Computed values

[PET-OMat-S+D3(BJ) (machine-learned potential)] C2H4O2SSe (Pc), 1.5 GPa: volume = 10.6 Å3/atom [experimental value: C2H4O2SSe (Pc) at ambient pressure: volume = 11.87 Å³/atom (173 K, diffraction)]